Calculated properties

According to r²SCAN, V3CP (space group Cmcm) has a lattice parameter a of 3.111 angstrom, a b-axis length of 9.626 angstrom, a lattice parameter c of 7.485 angstrom, a theoretical density of 5.801 g/cm3 and a mean nearest-neighbor separation of 2.085 angstrom. According to rVV10, C12H36Br2P4Tc (space group I-42m) (at 2 GPa) has a lattice parameter a of 9.095 angstrom, a lattice parameter c of 11.48 angstrom, a theoretical density of 1.965 g/cm3, a mean nearest-neighbor separation of 1.228 angstrom, a shortest H–X distance (X in the first shell) of 1.091 angstrom and a longest H bond length in the first coordination shell of 1.099 angstrom. Experimentally, C12H36Br2P4Tc (I-42m) at ambient pressure has a = 9.477, c = 12.123 Å (150 K, X-ray diffraction). At the r²SCAN level, Ni5Al6 (space group Immm) (+2% biaxial strain in the (001) plane) shows a lattice parameter a of 4.079 angstrom, a b-axis length of 5.875 angstrom, a lattice parameter c of 11.77 angstrom, a theoretical density of 5.359 g/cm3, a mean nearest-neighbor separation of 2.454 angstrom and a shortest Ni–X distance (X in the first shell) of 2.434 angstrom. At the r²SCAN level, Be4FeSi (space group F-43m) shows a lattice parameter a of 5.812 angstrom, a theoretical density of 4.059 g/cm3 and a mean nearest-neighbor separation of 2.166 angstrom. At the GGA-PBEsol level, TaNb3P4 (space group P2_1/m) (at 3 GPa) shows a lattice parameter a of 7.428 angstrom, a b-axis length of 4.788 angstrom, a lattice parameter c of 7.723 angstrom, a theoretical density of 7.734 g/cm3 and a mean nearest-neighbor separation of 2.415 angstrom. According to GGA-PBEsol, Mn8CoNi3Al4 (space group P-43m) (remark: doubtful) has a lattice parameter a of 5.685 angstrom, a theoretical density of 7.073 g/cm3, a mean nearest-neighbor separation of 2.455 angstrom, a shortest Co–X distance (X in the first shell) of 2.445 angstrom and a longest Co bond length in the first coordination shell of 2.460 angstrom. At the r²SCAN level, La8Cu2Ag (space group C2/m) (-2.4% biaxial strain in the (010) plane) shows a lattice parameter a of 18.42 angstrom, a b-axis length of 5.402 angstrom, a lattice parameter c of 6.959 angstrom, a theoretical density of 6.793 g/cm3, a mean nearest-neighbor separation of 2.933 angstrom and a shortest La–X distance (X in the first shell) of 2.807 angstrom. At the r²SCAN+rVV10 level, PdNb2Te6 (space group C2/m) (-3% uniaxial strain along [010]) shows a lattice parameter a of 13.84 angstrom, a b-axis length of 3.467 angstrom, a lattice parameter c of 11.33 angstrom, a theoretical density of 7.274 g/cm3, a mean nearest-neighbor separation of 2.718 angstrom and a shortest Pd–X distance (X in the first shell) of 2.630 angstrom. According to r²SCAN, Ba2CuO2F2 (space group I4/mmm) (at 8 GPa) has a lattice parameter a of 3.830 angstrom, a lattice parameter c of 14.13 angstrom, a theoretical density of 6.539 g/cm3, a mean nearest-neighbor separation of 2.314 angstrom, a shortest Cu–X distance (X in the first shell) of 1.915 angstrom and a longest Cu bond length in the first coordination shell of 1.915 angstrom. According to r²SCAN, PdAg3 (space group P6_3/mmc) has a lattice parameter a of 5.730 angstrom, a lattice parameter c of 4.690 angstrom, a theoretical density of 10.71 g/cm3 and a mean nearest-neighbor separation of 2.849 angstrom. At the r²SCAN+D3(BJ) level, AgTe2O5 (space group C2/c) (-0.8% biaxial strain in the (001) plane) shows a lattice parameter a of 12.45 angstrom, a b-axis length of 5.289 angstrom, a lattice parameter c of 7.879 angstrom, a theoretical density of 6.221 g/cm3, a mean nearest-neighbor separation of 1.921 angstrom and a shortest O–X distance (X in the first shell) of 1.866 angstrom. At the GGA-PBEsol level, FeCo2PtN (space group P4/mmm) (at 3 GPa) shows a lattice parameter a of 3.726 angstrom, a lattice parameter c of 3.803 angstrom, a theoretical density of 12.04 g/cm3, a mean nearest-neighbor separation of 2.025 angstrom, a shortest Co–X distance (X in the first shell) of 1.863 angstrom and a longest Co bond length in the first coordination shell of 1.863 angstrom. At the r²SCAN level, VB (space group I4_1/amd) (at 10 GPa) shows a lattice parameter a of 2.958 angstrom, a lattice parameter c of 15.90 angstrom, a theoretical density of 5.896 g/cm3 and a mean nearest-neighbor separation of 1.992 angstrom. Experimentally, VB (Cmcm) at ambient pressure has a density of 5.6 g/cm³ (specific gravity). At the GGA-PBEsol level, FeNi5 (space group Cmmm) shows a lattice parameter a of 3.478 angstrom, a b-axis length of 10.39 angstrom, a lattice parameter c of 3.489 angstrom, a theoretical density of 9.201 g/cm3, a mean nearest-neighbor separation of 2.443 angstrom and a shortest Fe–X distance (X in the first shell) of 2.440 angstrom. At the r²SCAN level, LiRuO3 (space group P2_1/m) shows a lattice parameter a of 5.400 angstrom, a b-axis length of 3.014 angstrom, a lattice parameter c of 7.121 angstrom, a theoretical density of 4.501 g/cm3, a mean nearest-neighbor separation of 1.880 angstrom and a conventional unit cell angle β of 96.74 deg. At the r²SCAN+D3(BJ) level, In2Ga2Se3Te3 (space group P2/m) shows a lattice parameter a of 6.885 angstrom, a b-axis length of 4.004 angstrom, a lattice parameter c of 9.744 angstrom, a theoretical density of 6.114 g/cm3, a mean nearest-neighbor separation of 2.637 angstrom and a conventional unit cell angle β of 90.98 deg. At the r²SCAN level, BaNiGe2 (space group R-3m) shows a lattice parameter a of 4.081 angstrom, a lattice parameter c of 18.31 angstrom, a theoretical density of 6.437 g/cm3 and a mean nearest-neighbor separation of 2.677 angstrom. At the HSE level, AgInS2 (space group R-3m) shows a lattice parameter a of 3.780 angstrom, a lattice parameter c of 19.45 angstrom, a theoretical density of 5.935 g/cm3, a mean nearest-neighbor separation of 2.679 angstrom, a shortest S–X distance (X in the first shell) of 2.637 angstrom and a longest S bond length in the first coordination shell of 2.805 angstrom. Experimentally, it has a = 3.772, c = 19.349 Å (293 K, synchrotron powder X-ray diffraction). Experimentally, AgInS2 (chalcopyrite, I-42d) has a density of 5 g/cm³ (low-temperature form). According to r²SCAN, Fe2Al3Si (space group Fd-3m) has a lattice parameter a of 10.67 angstrom, a theoretical density of 4.832 g/cm3 and a mean nearest-neighbor separation of 2.407 angstrom. Measurements on Fe2Al3Si (Fd-3m) find a = 10.806 Å (single crystal, single-crystal X-ray diffraction). At the HSE level, Cd3Be5S4Se4 (space group P3m1) shows a lattice parameter a of 3.761 angstrom, a lattice parameter c of 25.58 angstrom, a theoretical density of 4.380 g/cm3, a mean nearest-neighbor separation of 2.255 angstrom, a shortest Be–X distance (X in the first shell) of 2.064 angstrom and a longest Be bond length in the first coordination shell of 2.289 angstrom. At the GGA-PBEsol level, Fe6PtPdNi2 (space group P4mm) shows a lattice parameter a of 2.649 angstrom, a lattice parameter c of 17.08 angstrom, a theoretical density of 10.45 g/cm3 and a mean nearest-neighbor separation of 2.496 angstrom. According to HSE, KSbSeTe (space group R3m) has a lattice parameter a of 4.317 angstrom, a lattice parameter c of 24.00 angstrom, a theoretical density of 4.725 g/cm3 and a mean nearest-neighbor separation of 3.047 angstrom. At the r²SCAN level, Zr2Ir2GaAl (space group P-6m2) shows a lattice parameter a of 4.383 angstrom, a theoretical density of 10.76 g/cm3 and a mean nearest-neighbor separation of 2.672 angstrom. According to GGA-PBEsol, BaSbH (space group P1) has a lattice parameter a of 5.364 angstrom, a b-axis length of 5.447 angstrom, a lattice parameter c of 6.540 angstrom, a theoretical density of 5.192 g/cm3, a mean nearest-neighbor separation of 2.135 angstrom and a shortest Sb–X distance (X in the first shell) of 2.690 angstrom.